Within DFT-r2SCAN, Fe3CoRuAl5 (Pm, No. 6) is found to have a net magnetic moment μ of 0.61 μB/atom. HfSi6 (Cmmm) was studied in DFT-r2SCAN, where its net magnetic moment μ equals 0.00 μB/atom. MnFe6In4AlO18 (Pnnm, No. 58) was studied in r²SCAN+U+rVV10 (remark: the magnetic order is undecided), where its net magnetic moment μ equals 0.00 μB/atom. Within r²SCAN+rVV10, Au2SbI (P21/m, No. 11) is found to have a net magnetic moment μ of 0.00 μB/atom. Within r²SCAN+rVV10, RuSiO6 (P-1) (remark: the magnetic order is undecided) is found to have a net magnetic moment μ of 0.06 μB/atom. Within r²SCAN+rVV10, titanyl nitrate (C2/c, No. 15) is found to have a net magnetic moment μ of 0.00 μB/atom. Within DFT-r2SCAN, Ba2SrSn6 (P-31m, No. 162) is found to have a net magnetic moment μ of 0.00 μB/atom. Within r²SCAN0, Ca7La2SmLuO9 (Cmmm) (remark: 4f moments left out) is found to have a net magnetic moment μ of 0.09 μB/atom. PtSe (R-3m) was studied in DFT-r2SCAN, where its net magnetic moment μ equals 0.00 μB/atom. Within DFT-HSE06, Cs2NiFeO4 (P2221, No. 17) is found to have a net magnetic moment μ of 0.00 μB/atom. Within DFT-r2SCAN, Ba10Ni5O17 (C2/m, No. 12) (remark: the magnetic order is undecided) is found to have a net magnetic moment μ of 0.16 μB/atom. Within vdW-DF3-opt2, MgAl2SbAsSe4 (R-3m) is found to have a net magnetic moment μ of 0.00 μB/atom. Within DFT-r2SCAN, La2Co3Ni7 (P6/mmm, No. 191) is found to have a net magnetic moment μ of 0.60 μB/atom. Within r²SCAN+rVV10, Mn3InGaAs4 (R3m, No. 160) is found to have a net magnetic moment μ of 0.00 μB/atom. ordered Ga1.5Al0.5O3 (C2/c, No. 15) was studied in DFT-r2SCAN, where its net magnetic moment μ equals 0.00 μB/atom. KTiCd5 (P21/m, No. 11) was studied in DFT-r2SCAN, where its net magnetic moment μ equals 0.00 μB/atom. tetrairon nitride (I4/mmm, No. 139) was studied in DFT-PBEsol, where its net magnetic moment μ equals 1.58 μB/atom. In experiments on Fe4N (Pm-3m), the saturation moment per atom is 1.78 μB (0 K, absolute saturation). ZrAsTe (Immm, No. 71) was studied in r²SCAN+rVV10, where its net magnetic moment μ equals 0.00 μB/atom. Within DFT-r2SCAN, Fe4CoB2P (I4/mcm, No. 140) is found to have a net magnetic moment μ of 1.17 μB/atom. In the lab, Fe4CoB2P (alloy, tetragonal Cr5B3 type, I4/mcm) shows a saturation moment per atom of 0.8387 μB (5 K, SQUID magnetometry). K2CuNbSe4 (Fddd, No. 70) was studied in HSEsol, where its net magnetic moment μ equals 0.00 μB/atom. Be9BO9N (Cm) was studied in DFT-r2SCAN, where its net magnetic moment μ equals 0.00 μB/atom. nickel(II) oxide (P63/mmc, No. 194) was studied in r²SCAN+U, where its net magnetic moment μ equals 0.00 μB/atom. ZrSnSiO6 (P-31c) was studied in r²SCAN+rVV10, where its net magnetic moment μ equals 0.00 μB/atom. Within DFT-r2SCAN, Y2MoO5 (P-1, No. 2) is found to have a net magnetic moment μ of 0.00 μB/atom. Within DFT-r2SCAN, MgTaO3 (P21/c, No. 14) is found to have a net magnetic moment μ of 0.00 μB/atom. Within DFT-r2SCAN, pucherite (BVO) is found to have a net magnetic moment μ of 0.00 μB/atom. LaV3SiBi (R-3m) was studied in DFT-r2SCAN (remark: the magnetic order is undecided), where its net magnetic moment μ equals 0.17 μB/atom. Within DFT-r2SCAN, W3Sn2 (P4/mmm, No. 123) is found to have a net magnetic moment μ of 0.00 μB/atom. Sr8Mo6O21 (P1) was studied in DFT-r2SCAN, where its net magnetic moment μ equals 0.00 μB/atom. Within DFT-r2SCAN, MgVMo3N6 (P-31m) (remark: the magnetic order is undecided) is found to have a net magnetic moment μ of 0.00 μB/atom. Within DFT-r2SCAN, Ba3SnTe (Pnma) is found to have a net magnetic moment μ of 0.00 μB/atom. AgSbTeSe (R3m, No. 160) was studied in r²SCAN+rVV10, where its net magnetic moment μ equals 0.00 μB/atom.